Compound  Symmetry  Case  lab value  Theory  Result
hafnium germanate (HfGeO4)  Cmcm  -  HfGeO4 (I41/a): volume = 10.34 Å³/atom (diffraction)  r²SCANh  cell volume per atom 13 A^3/atom
Sc2 Se4 Sn1  R-3m  gap: HSE06  -  r²SCAN+rVV10 with the gap of HSE06, with independent particles  thickness for OD 3 at 193 nm 58 nm; 193 nm refractive index (RI) of the film 1.23; k_film(193 nm) 1.92
Bi1 O5 Y4  I-4m2  -  -  a learned potential, on a structure that the potential relaxed and DFT didn't  equilibrium volume V_0 from ML force field relaxation only (no DFT relaxation) 17.51 A^3/atom; MLIP formation energy (MLIP-relaxed structure, no DFT relaxation) -3.379 eV atom⁻¹; ML-potential decomposition energy (negative if stable, structure relaxed by the potential and not by DFT) 123 meV per atom
O9 Se2 Ta2  C2/m  -  -  r²SCAN+D4  total magnetic moment per atom 0.0 μ_B/atom
Ge4O3F9  R3  -  -  r²SCAN+rVV10  cell volume per atom 13 A^3/atom
CsCl-type IrAl  -  -  density = 13.709 g/cm³ (X-ray)  r²SCAN  ρ 13.58 g/cm³; energy above the lowest-energy combination of other phases -130 meV per atom; atomisation energy per atom 6.39 eV atom⁻¹; D(E_F) 0.18 per eV per atom
Mo6 Ti1 V2  P-31m  -  -  revTPSS  E_form -0.1 eV atom⁻¹
HgZnSi2P4  I-4  -  -  HSE06  cell volume per atom 20 A^3/atom